Computed values

compound & symmetry & case & functional & remark & result & measured \\
\hline
GaPd3Ca2 & R-3m & - & RPA@r²SCAN & - & formation energy -0.78 eV/atom & - \\
In2Ni3W & P4/mmm & - & AM05 & - & volume 14.1 Å³/atom & - \\
RhMoZrHf & P4mm & - & PBEsol & - & phonon-limited resistivity at 300 K 25.3 μΩ cm & - \\
HfZnAl2 & I4/mmm & on the lattice of TaZnAl2 & PBEsol+SOC & - & density of states within about 0.2 eV of the Fermi level 0.655 states/eV per atom; mean Fermi velocity 4.568 10⁵ m/s & - \\
Zn2Mg2Ba & Cmmm & - & PBEsol & - & volume 25.2 Å³/atom & - \\
BS & R3m & - & rev-vdW-DF2 & - & volume 13.7 Å³/atom & - \\
AlB4N5 & R3m & - & r2SCAN & - & lowest optical phonon at the zone centre (negative if imaginary) 183.8 cm⁻¹; mean lattice thermal conductivity at 300 K 193.6 W/(m K); lattice thermal conductivity across the c axis at 300 K 250.9 W/(m K); mean lattice thermal conductivity at 300 K with a single isotope of each element 236.0 W/(m K) & - \\
CuInSTe & I212121 & - & LDA & - & volume 24.3 Å³/atom & - \\
Ca6Se3O2 & C2/m & +1% biaxial strain in the (001) plane & GW (G0W0@HSE06) & - & calculated smallest direct gap 1.865 eV & - \\
rock-salt HfN & Fm-3m & - & BLYP & - & density of states within about 0.4 eV of the Fermi level 0.300 states/eV per atom & - \\
V2FeNi9 & Immm & - & rVV10 & - & density of states within about 0.4 eV of the Fermi level 1.024 states/eV per atom; spin polarisation near the Fermi level -9.50 %; largest spin moment on one atom 2.686 μB & - \\
GaTi2N & R3m & - & PBEsol & - & phonon-limited resistivity at 300 K 22.2 μΩ cm & - \\
TlPdMg4 & I422 & - & r2SCAN & - & lowest optical phonon at the zone centre (negative if imaginary) 70.40 cm⁻¹ & - \\
AlGaIn2N4 & P-42m & -3% biaxial strain in the (001) plane & PBEsol on HSE06 bands with spin–orbit coupling & - & electron mobility at 300 K (mean over directions) 1262 cm²/(V s); electron mobility at 300 K (in the strained plane, on average) 1261 cm²/(V s); electron mobility at 300 K (normal to the strained plane) 1264 cm²/(V s); hole mobility at 300 K (mean over directions) 57.98 cm²/(V s); hole mobility at 300 K (in the strained plane, on average) 60.76 cm²/(V s); hole mobility at 300 K (normal to the strained plane) 52.41 cm²/(V s) & - \\
NbK3O4 & Imm2 & - & r2SCAN & doubtful & hole mass (harmonic mean over directions) 3.693 m_e & - \\
CuLi5O4 & C2/m & -1% biaxial strain in the (100) plane & sX-LDA & - & calculated smallest direct gap 3.366 eV & - \\
CsH2P & Amm2 & - & r2SCAN & - & static dielectric constant 9.3 & - \\
AlIn4P4Sb & R3m & on the lattice of In4AlAs4Sb & HSE06 & - & calculated smallest direct gap 0.485 eV & - \\
Zn2AcPAs4 & I-42m & - & r2SCAN & - & density 6.089 g/cm³; mean distance to the nearest neighbour 2.465 Å; lattice constant a 6.745 Å; lattice constant c 8.255 Å; mean distance from As to its nearest neighbour 2.287 Å & - \\
V3Ba2O9 & P21 & -1% biaxial strain in the (001) plane & HSE06 & - & volume 14.9 Å³/atom & unstrained V3Ba2O9 (P21): volume 14.70 Å³/atom (diffraction) \\
Ni2CoPt6Mg3 & C2/m & - & LDA & doubtful & net magnetic moment 0.27 μB/atom & - \\
BiTl3Te4 & I4/mmm & - & PET-MAD-S 1.6 (machine-learned potential) & - & volume 33.8 Å³/atom & - \\
Ag2BeGeTe4 & I-42m & - & v2-sregTM & - & density of states within about 0.2 eV of the Fermi level 0.179 states/eV per atom & - \\
Ru6WNbSi4 & I4/mmm & - & WC & doubtful: it includes the strain energy of another functional's geometry & energy of mixing from WRu3Si2 and NbRu3Si2 in the P4/mmm structure -1.708 meV/atom & - \\
MgYIr2Ga2 & P-3m1 & - & HSE12s & - & volume 17.5 Å³/atom & - \\
MnMo2Ti & F-43m & on the lattice of WMo2Mn & HSE06 & - & lowest optical phonon at the zone centre (negative if imaginary) 204.8 cm⁻¹ & - \\
NiK2Sr2O2S2 & I4/mmm & - & HISS & doubtful & calculated band gap 1.78 eV & - \\
Al2ZnSe3Te & P1 & - & r2SCAN & doubtful & hole mass (harmonic mean over directions) 0.909 m_e & - \\
TaTiZnGa & I-4m2 & - & PET-MAD-S 1.6 (machine-learned potential) & - & shear modulus (Hill average) 71.25 GPa; Young's modulus (Hill average) 180.7 GPa; elastic constant C11 175.3 GPa; elastic constant C12 117.2 GPa; elastic constant C13 93.92 GPa; elastic constant C33 208.6 GPa & - \\
Au2AsPSe8 & P1 & - & HSE06+D3(BJ) & - & formation energy 0.03 eV/atom & - \\
CuScCaTe3 & P21/m & - & PBEsol & - & lowest optical phonon at the zone centre (negative if imaginary) 37.40 cm⁻¹ & - \\
NiAu2ScB & P4/mmm & - & PBEsol & - & lowest optical phonon at the zone centre (negative if imaginary) -99.76 cm⁻¹ & - \\